Simulation summary

With SevenNet-0 (machine-learned potential), we obtain for orthorhombic Re3Ru [Imm2] a V/N of 14.8 Å3/atom.

Calculations on Bi substituting for Sn (next to 3 Ni and 3 Pd) in trigonal AuNiPdSn2 [P3m1] (substituted fraction x = 1/12) with r2SCAN+SOC yield a N(E) within ~0.4 eV of EF of 0.361 states/eV per atom.

Calculations on orthorhombic N3Nb2 [Pnma] with HSE06 yield a N(E) within ~0.4 eV of EF of 0.183 states/eV per atom.

With HSE06, we obtain for a neutral Sc vacancy (site 2 of 2) in monoclinic Ag3O8PdSc3 [C2/m] (30-site supercell) a total magnetic moment per cell of 3 Bohr magnetons and a maximum local spin moment of 0.786 Bohr magnetons.

Calculations on orthorhombic PtZn [Pmmn] with r2SCAN yield a V/N of 14.5 Å3/atom. Experimentally, PtZn (P4/mmm) has a volume of 14.40 Å³/atom (diffraction).

Calculations on tetragonal Ni5Pd4 [I4/mmm] with MEAM (force field) yield a bulk modulus B0 of 188 GPa.

With r2SCAN, we obtain for cubic MgPdPtZr [F-43m] a N(E) within ~0.2 eV of EF of 0.577 states/eV per atom and a mean magnitude of the group velocity on the Fermi surface of 5.820 10⁵ m/s.

Calculations on the (11-20) surface plane of rhombohedral BiO6ScSr2 [R-3] (8.7 Å thick film) with HSE06 yield a ⟨dNN⟩ of 2.096 Å, a distance between the top and bottom atomic planes of the slab of 7.960 Å and a closest atom–atom distance of 1.883 Å.

Calculations on Si substituting for Ge (4-fold site) in Ca2Cu4PtGe3 [C222] (1 in 9) with r2SCAN yield a cell parameter a of 5.779 Å, a b of 5.774 Å, a c of 10.23 Å, a mean dopant-site bond length (CN = 4) of 2.487 Å and a lattice volume change on a per-atom basis of -0.468 %.

With r2SCAN, we obtain for the (001) surface plane of monoclinic Mo5V2 [C2/m] (13.6 Å thick film) a workfunction of 3.71 eV.

With TM, we obtain for the (10-10) surface plane of hexagonal Cr2Mo [P63/mmc] (12.4 Å thick film) (remark: doubtful: it includes the strain energy of another functional's geometry) a surface energy σ of 3.51 J/m2.

Calculations on the (101) surface plane of tetragonal Mo4Si3V [I4/mcm] (10.7 Å thick film) with r2SCAN+SOC (remark: doubtful: it includes the strain energy of another functional's geometry) yield a surface energy σ of 2.55 J/m2.

Calculations on hexagonal AlCaMg [P-62m] with MACE-MPA-0 (machine-learned potential) (remark: doubtful: it relaxed to a cell whose proportions differ from the given one's by over 8%) yield a bulk modulus B0 of 35 GPa.

Calculations on trigonal Fe2O6Sr [P-31m] with MGGAC (remark: doubtful) yield a conduction-band effective mass of 2.39 m₀.

Calculations on Si substituting for Ga (next to 4 As) in orthorhombic As2Ga2InN [Imm2] (x_Si = 25%) with PBEsol yield a N(E) within ~0.4 eV of EF of 0.194 states/eV per atom.

With mBEEF, we obtain for the (10-10) surface plane of rhombohedral F6LiOs [R-3] (4.6 Å thick film) a CBM depth below vacuum of 7.08 eV.

Calculations on Co substituting for Pd in tetragonal Ni6PdW [P4/mmm] (substituted fraction x = 1/4) with r2SCAN (remark: doubtful) yield an energy of substitution of 0.15 eV.

Calculations on rhombohedral C3Ge7Si6 [R3m] with r2SCAN yield a N(E) within ~0.4 eV of EF of 0.120 states/eV per atom.

Calculations on a neutral As vacancy (site 8 of 8) in triclinic ordered In0.375Ga0.625As [P1] (32-site supercell) with r2SCAN yield a mean radial displacement of the defect's first coordination shell (positive outward) of -0.212 Å and a greatest distance moved by any host atom of 0.887 Å.

With r2SCAN+SOC, we obtain for the (001) surface plane of perovskite GdO3Ti (8.0 Å thick film) a calculated Eg of 0.00 eV.

Calculations on neutral interstitial Ne in tetragonal In2Mg6N [P4/mmm] (36-site supercell, all Δμ = 0 relative to the elemental phases) with HSE06 (remark: doubtful: it includes the strain energy of another functional's geometry) yield a formation enthalpy of 2.75 eV.

Calculations on a neutral In vacancy (site 1 of 2) in tetragonal ordered In0.6Al0.4Sb [I-4m2] (30-site supercell, all Δμ = 0 relative to the elemental phases) with r2SCAN+rVV10 (remark: doubtful: it includes the strain energy of another functional's geometry) yield a formation enthalpy of 2.86 eV.

Calculations on O substituting for N in In5AlNP5 [P1] (1 in 4) with r2SCAN yield an energy of substitution of -2.60 eV.

Calculations on the (10-10) surface plane of hexagonal AlPd2Sr [P63/mmc] (3.8 Å thick film) with PBEsol yield a workfunction of 3.01 eV.